{"compound": "monoclinic ordered Mg₀.₂₅Zn₀.₇₅O", "space_group": "Cm", "method": "evGW0", "calculated band gap [eV]": 4.0, "experiment": "Mg0.25Zn0.75O (alloy, wurtzite, P63mc): band gap = 3.8 eV (film, 300 K, optical absorption)"}
{"compound": "orthorhombic distrontium silicide", "method": "DD-r2SCANH with spin-orbit coupling", "calculated band gap [eV]": 0.9}
{"compound": "tetragonal LuFe₂Si₂", "space_group": "I4/mmm", "method": "r2SCAN", "calculated band gap [eV]": 0.0}
{"compound": "tetragonal RbNaO", "space_group": "P4/nmm", "method": "G0W0 with spin-orbit coupling", "calculated band gap [eV]": 4.4}
{"compound": "monoclinic BiO₂ (dibismuth tetroxide)", "space_group": "C2/c", "method": "HSE06", "calculated band gap [eV]": 2.2, "experiment": "band gap = 2.0 eV (powder)"}
{"compound": "triclinic AlVO₄ (aluminum orthovanadate)", "space_group": "P1̄", "method": "HSE06", "calculated band gap [eV]": 4.7}
{"compound": "triclinic Y₄In₄O₁₁", "space_group": "P1", "method": "DD-r2SCANH with spin-orbit coupling", "calculated band gap [eV]": 2.9}
{"compound": "tetragonal LaAgOTe", "space_group": "P4/nmm", "method": "DD-RSH-CAM with spin-orbit coupling", "calculated band gap [eV]": 2.4}
{"compound": "Ag2InGaSe4", "space_group": "I-4", "method": "HSE06+D3", "calculated band gap [eV]": 1.3, "experiment": "AgGa0.5In0.5Se2 (alloy, I-42d): band gap = 1.4 eV (optical transmission edge)"}
{"compound": "monoclinic Tl₂Cu₂ZrTe₄", "space_group": "C2/m", "method": "HSE06", "remark": "without spin-orbit coupling", "calculated band gap [eV]": 0.2}
{"compound": "monoclinic Al₄TiO₈", "space_group": "C2/m", "method": "HSE06", "calculated band gap [eV]": 4.2}
{"compound": "orthorhombic PbTi₂O₆", "space_group": "Pbcn", "method": "HSE06", "calculated band gap [eV]": 3.4}
{"compound": "orthorhombic Ca₂SnO₄ (dicalcium stannate)", "space_group": "Pbam", "method": "HSE06", "calculated band gap [eV]": 4.5, "experiment": "band gap = 5.05 eV"}
{"compound": "monoclinic K₂GeTe₄", "space_group": "P2₁/c", "method": "an optimally tuned hybrid with spin-orbit coupling", "calculated band gap [eV]": 2.3}
{"compound": "MgAl2O4", "space_group": "Imma", "method": "DD-RSH-CAM", "calculated band gap [eV]": 8.7}
{"compound": "monoclinic Ca₂CoTaO₆", "space_group": "P2₁/m", "method": "r2SCAN+U", "calculated band gap [eV]": 1.9}
{"compound": "monoclinic RbTaO3", "space_group": "C2/m", "method": "HSE06", "calculated band gap [eV]": 5.2}
{"compound": "monoclinic Hg₄In₅Te", "space_group": "C2/m", "method": "r2SCAN+rVV10", "calculated band gap [eV]": 0.0}
{"compound": "rhombohedral lanthanum cobaltate", "method": "r2SCAN+U", "calculated band gap [eV]": 1.6, "experiment": "band gap = 0.5 eV (perovskite, low-spin state, t2g to eg gap)"}
{"compound": "wurtzite lithium chloride", "method": "GW (G₀W₀@r2SCAN)", "calculated band gap [eV]": 9.4, "experiment": "LiCl (Fm-3m): band gap = 9.4 eV"}
{"compound": "HgCd4Te5", "space_group": "R3m", "method": "evGW0", "calculated band gap [eV]": 1.1, "experiment": "HgCd4Te5 (alloy, F-43m): band gap = 1.05 eV (300 K, optical transmission)"}
{"compound": "CdZnGe2P4", "space_group": "I-4", "method": "r2SCAN+rVV10", "calculated band gap [eV]": 1.4}
{"compound": "cubic dysprosium(III) oxide", "method": "PBE0", "remark": "4f levels left out", "calculated band gap [eV]": 6.2, "experiment": "band gap = 4.9 eV"}
{"compound": "monoclinic ordered CdSnSb₀.₅P₁.₅", "space_group": "C2", "method": "HSE06", "calculated band gap [eV]": 0.8}